First-principles data

r²SCAN+D4 predicts that monoclinic Zn3PI3 in Pm, No. 6 (remark: without LO-TO splitting) has an ω_max(Γ) of 385 cm⁻¹.
PBEsol predicts that orthorhombic yttrium oxide (Y2O3) in Pbcn, No. 60 (under 20 GPa pressure) (remark: without LO-TO splitting) has an ω_max(Γ) of 645 cm⁻¹. As measured, Y2O3 (Ia-3) at ambient pressure has a highest zone-centre phonon of 592 cm⁻¹ (powder, Raman).
rVV10 gives triclinic C2F6O3 in P-1, No. 2 (under 1.5 GPa pressure) (remark: without LO-TO splitting) an ω_max(Γ) of 1197 cm⁻¹.
PET-MAD-S 1.6 (machine-learned potential) predicts that T′-La2CuO4 (+3% biaxial (110) strain at constant perpendicular cell length) (remark: without LO-TO splitting) has an ω_max(Γ) of 460 cm⁻¹. Experimentally, unstrained La2CuO4 (Cmce) has a highest zone-centre phonon of 684 cm⁻¹ (10 K, infrared reflectance with Kramers-Kronig analysis).
HSE06 predicts that tetragonal iron hafnium silicide (Fe4HfSi3) in P4/mmm, No. 123 (remark: without LO-TO splitting) has an ω_max(Γ) of 471 cm⁻¹.
PBEsol predicts that tetragonal LaPtGe2Al in I4mm, No. 107 (remark: without LO-TO splitting) has an ω_max(Γ) of 355 cm⁻¹.
r2SCAN predicts that monoclinic beryllium cadmium selenide (BeCdSe2) in Cm, No. 8 (remark: without LO-TO splitting) has an ω_max(Γ) of 495 cm⁻¹.
LDA predicts that rhombohedral In5PBi2Sb2 in R3m, No. 160 (remark: without LO-TO splitting) has an ω_max(Γ) of 295 cm⁻¹.
rigid-ion Morse (force field) gives orthorhombic gadolinium scandium oxide (GdScO3) in Pnma, No. 62 (-2% axial strain in the [001] direction) (remark: without LO-TO splitting) an ω_max(Γ) of 741 cm⁻¹. In experiments on unstrained GdScO3 (Pnma), the highest zone-centre phonon is 669 cm⁻¹ (single crystal, polarized Raman scattering at room temperature).
PBEsol predicts that tetragonal Ti-Ni-Ga compound Ti2NiGa in P4/mmm, No. 123 (remark: without LO-TO splitting) has an ω_max(Γ) of 243 cm⁻¹.
LDA predicts that orthorhombic GaAlB2Sb4 in Pmm2, No. 25 (remark: without LO-TO splitting) has an ω_max(Γ) of 529 cm⁻¹.
HSE06 predicts that Cr6AlGe in Pm-3 (on the lattice of Mo6AlGe) (remark: without LO-TO splitting) has an ω_max(Γ) of 367 cm⁻¹.
HSE06 predicts that tetragonal Ta2Nb2GeSi in P4mm, No. 99 (in the Ta2Zr2GeSi lattice) (remark: without LO-TO splitting) has an ω_max(Γ) of 360 cm⁻¹.
r²SCAN+D3(BJ) predicts that rhombohedral niobium sulfide (NbS2) in R-3m, No. 166 (under 1.5 GPa pressure) (remark: without LO-TO splitting) has an ω_max(Γ) of 407 cm⁻¹. As measured, NbS2 (3-layer polytype, R3m) at ambient pressure has a highest zone-centre phonon of 450 cm⁻¹ (Raman spectroscopy).
PET-MAD-S 1.6 (machine-learned potential) gives tetragonal barium zinc arsenide (BaZn2As2) in P4/mmm, No. 123 (remark: doubtful: it relaxed to a cell whose proportions differ from the given one's by over 8%; without LO-TO splitting) an ω_max(Γ) of 187 cm⁻¹.
GFN1-xTB (tight binding) gives hcp Ag in P63/mmc, No. 194 (biaxially strained by +1% in the (11-20) plane) (remark: without LO-TO splitting) an ω_max(Γ) of 152 cm⁻¹.
r2SCAN gives Mo2Si3C5 in R3m (-1.5% uniaxial strain along [0001], other dimensions held) (remark: without LO-TO splitting) an ω_max(Γ) of 827 cm⁻¹.
PET-OMat-S (machine-learned potential) gives In4GaAsSb4 in Imm2 (at 1.5 GPa) (remark: without LO-TO splitting) an ω_max(Γ) of 204 cm⁻¹.
r2SCAN predicts that Pt4Ni6LiAu in I4/mmm (on the lattice of Pt4Pd6LiAu) (remark: doubtful: the result may have an error that comes from the set-up or the analysis; without LO-TO splitting) has an ω_max(Γ) of 371 cm⁻¹.
PET-MAD-S 1.6+D3(BJ) (machine-learned potential) gives rhombohedral strontium palladium fluoride (SrPdF6) in R-3, No. 148 (remark: without LO-TO splitting) an ω_max(Γ) of 591 cm⁻¹.
HSE06 gives BaHgAsH in P4/nmm (remark: doubtful: it relaxed to a cell whose proportions differ from the given one's by over 8%; without LO-TO splitting) an ω_max(Γ) of 766 cm⁻¹.
optB88-vdW gives cubic nickel silicide (NiSi2) in Fm-3m, No. 225 (under +4.5% shear between [110] and [001]) (remark: without LO-TO splitting) an ω_max(Γ) of 317 cm⁻¹.
PBEsol predicts that trigonal ScSnIO6 in P312, No. 149 (+2.4% biaxial (0001) strain at constant perpendicular cell length) (remark: without LO-TO splitting) has an ω_max(Γ) of 602 cm⁻¹.
SevenNet-l3i5 (machine-learned potential) gives monoclinic lithium thallium oxide (Li5TlO4) in P2/m, No. 10 (remark: without LO-TO splitting) an ω_max(Γ) of 555 cm⁻¹.
SG4 predicts that L12 Mg3In in Pm-3m (remark: without LO-TO splitting) has an ω_max(Γ) of 244 cm⁻¹.
PBEsol predicts that tetragonal gold rhenium oxide (AuReO4) in I-4, No. 82 (remark: without LO-TO splitting) has an ω_max(Γ) of 914 cm⁻¹.
Stillinger-Weber (force field) gives tetragonal Cd4ZnSeTe4 in I-4m2, No. 119 (remark: without LO-TO splitting) an ω_max(Γ) of 260 cm⁻¹.
HSE06 predicts that BaSr5SSe3Te2 in Cm (-2.4% uniaxial strain along [100], other dimensions held) (remark: without LO-TO splitting) has an ω_max(Γ) of 191 cm⁻¹.
HSE06 predicts that rhombohedral zirconium silicide (Zr5Si) in R32, No. 155 (remark: without LO-TO splitting) has an ω_max(Γ) of 318 cm⁻¹.
r2SCAN predicts that SrPb5S6 in C2/m (remark: without LO-TO splitting) has an ω_max(Γ) of 238 cm⁻¹.
PBEsol predicts that Al4As3Sb in Pmm2 (at 4.5 GPa) (remark: without LO-TO splitting) has an ω_max(Γ) of 392 cm⁻¹.
PET-MAD-S 1.6 (machine-learned potential) predicts that trigonal Al3NPSb in P3m1, No. 156 (remark: without LO-TO splitting) has an ω_max(Γ) of 683 cm⁻¹.